Calculations on the (11-20) facet of Al2BAs3 (#156) (3.8 Å thick film) with DFT (PBE) yield a calculated band-gap energy of 1.58 eV.

Calculations on a 2D form of AuBiAsCl (#160) (3-layer slab) with vdW-DF-C09 yield a calculated band-gap energy of 0.00 eV.

Calculations on rubidium fluorosulfite (#11) with r2SCAN+rVV10 yield a calculated band-gap energy of 4.54 eV.

Calculations on a 2D form of gallium monosulfide (#186) (3-layer slab) with HSE06@PBE yield a calculated band-gap energy of 2.60 eV. Measurements on GaS (2H hexagonal, P63/mmc) find a band gap of 2.7 eV (few layers, 5 layers, spectroscopic imaging ellipsometry).

With HSE06@PBE, we obtain for the (001) facet of scheelite zirconium orthogermanate (5.3 Å thick film) a calculated band-gap energy of 5.58 eV.

With HSE06 hybrid DFT, we obtain for ferroelectric lithium metatantalate a calculated band-gap energy of 5.33 eV. Experimentally, LiTaO3 (R3c) has a band gap of 4.7 eV.

With DFT-LDA, we obtain for TiRuRhAl (#99) a calculated band-gap energy of 0.00 eV.

Calculations on the (0001) surface of alpha-quartz SiO2 (P3221) (5.5 Å film) with HSE06 hybrid DFT yield a calculated band-gap energy of 5.16 eV. When bulk SiO2 (quartz, P3121) is measured, the band gap is 9.0 eV (approximate).

With HSE06@PBE, we obtain for zinc diphosphide (#92) a calculated band-gap energy of 2.12 eV. In the lab, it shows a band gap of 2.18 eV (single crystal, 293 K).

Calculations on the (001) facet of Pd3Ni (#15) (4.4 Å thick film) with DFT (PBEsol) yield a calculated band-gap energy of 0.00 eV.

With HSE03, we obtain for a 2D form of Hf2ZrSe6 a calculated band-gap energy of 0.93 eV.

Calculations on antimony(III) sulfide (#166) with HSE06@PBE yield a calculated band-gap energy of 0.56 eV. When Sb2S3 (Pnma) is measured, the band gap is 1.62 eV.

With PW91, we obtain for the (001) facet of Ta2NbGe6 (#21) (6.7 Å thick film) a calculated band-gap energy of 0.00 eV.

Calculations on the (10-11) surface of GaAlO3 (R-3) (12.1 Å film) with HSE06@PBE yield a calculated band-gap energy of 4.54 eV. When GaAlO3 (alloy, R-3c) is measured, the band gap is 6.45 eV (film, XPS energy-loss onset).

With PBE0, we obtain for Ba4Ti3SnO12 (#160) a calculated band-gap energy of 5.10 eV.

With optB88-vdW, we obtain for boron nitride (#42) a calculated band-gap energy of 3.55 eV. In the lab, BN (phase not stated) shows a band gap of 6.0 eV.

With DFT (PBE), we obtain for a (0001) surface slab of cobalt metal (approximately 8 Å thick, with Ir on the outermost Co sites) a calculated band-gap energy of 0.00 eV.

Calculations on a 2D form of SnSSe (#11) (2-layer slab) with HSE06@PBE yield a calculated band-gap energy of 1.55 eV. Experimentally, SnSSe (alloy, P-3m1) has a band gap of 1.59 eV (nanostructure, diffuse reflectance).

With GW (G₀W₀@PBE), we obtain for AlInP2 (#115) a calculated band-gap energy of 2.09 eV. As measured, In0.5Al0.5P (zincblende random alloy, F-43m) has a smallest direct gap of 2.6 eV (film, low-temperature optical absorption).

With HSE06 hybrid DFT, we obtain for the (110) surface of rock-salt LiCl (Fm-3m) (3.6 Å film) a calculated band-gap energy of 6.37 eV. In experiments on bulk LiCl (rock-salt, Fm-3m), the band gap is 9.5 eV (approximate).

Calculations on the (11-20) facet of MgZnSe2 (#160) (4.1 Å thick film) with DFT (PBE) yield a calculated band-gap energy of 2.73 eV.

Calculations on the (11-20) facet of NiAs-type titanium monoarsenide (5.4 Å thick film) with DFT-LDA yield a calculated band-gap energy of 0.00 eV.

With HSE06@PBE, we obtain for the (10-10) facet of 4H-carborundum (#186) (10.7 Å layer with hydrogen surface passivation) a calculated band-gap energy of 3.57 eV. Experimentally, bulk SiC (4H, P63mc) has a band gap of 3.3 eV (indirect).

Calculations on the (010) facet of TiMo2 (#11) (11.0 Å thick film) with DFT (PBE) yield a calculated band-gap energy of 0.00 eV.